ZrO2 in Pca21, no. 29 / DFT-PBEsol / volumetric mass density 6.069 g/cc / avg. NN distance r_NN 2.068 angstrom / unit cell dimension a 5.259 angstrom / b lattice parameter 5.054 angstrom / c lattice constant 5.074 angstrom / shortest interatomic distance involving Zr 2.037 angstrom [measured: a = 5.26, b = 5.068, c = 5.077 Å (diffraction, on the paper's own axes); ZrO2 (baddeleyite, P21/c): density 5.89 g/cm³]